First-principles data

| crystal | space group | case | experiment | theory | remark | result |
|---|---|---|---|---|---|---|
| Pb2Cd2S3Te | Amm2 | - | - | DFT (PBEsol) | - | conduction-band effective mass 0.36 m_e |
| PtS2Cl6 | P-1, triclinic | at 2 GPa | PtS2Cl6 (P-1): a = 4.339, b = 6.821, c = 8.174 Å (on the paper's own axes) | r2SCAN+D3(BJ) | - | a-axis length 4.840 Å; unit-cell parameter b 5.734 Å; c 7.754 Å; mass per unit volume 3.862 g/cc; average nearest-neighbor distance 2.108 Å; minimum distance from Pt to its nearest neighbors 2.257 Å |
| InGa2 | I4/mmm | +3% biaxial strain in the (001) plane | - | r2SCAN meta-GGA | - | electronic density of states near the Fermi level (within about 0.2 eV) 0.407 states/eV per atom; mean Fermi velocity ⟨v_F⟩ 14.05 10⁵ m/s |
| Co7Sn | Fm-3m, cubic | - | - | r2SCAN+SOC | doubtful | electronic density of states near the Fermi level (within about 0.2 eV) 0.645 states/eV per atom |
| Mg2HfO4 | C2/m | - | - | mTASK | - | conduction-band effective mass 1.01 m_e |
| C6H6F8O6 | C2/c, monoclinic | at 4 GPa | C6H6F8O6 (C2/c) at ambient pressure: volume 11.06 Å³/atom (293 K, diffraction) | rVV10 | - | cell volume per atom 8.7 A^3/atom |
| Ru2Mn | P-3m1, trigonal | on the lattice of Fe2Mn | - | r2SCAN meta-GGA | - | electronic density of states near the Fermi level (within about 0.2 eV) 0.901 states/eV per atom; mean Fermi velocity ⟨v_F⟩ 4.322 10⁵ m/s; spin polarisation near the Fermi level -3.28 %; maximum local spin moment 2.669 μB |
| In3AlP3As | Cm | +2.4% biaxial strain in the (010) plane, other dimensions held | - | DFT (PBEsol) | - | theoretical bandgap 0.51 eV |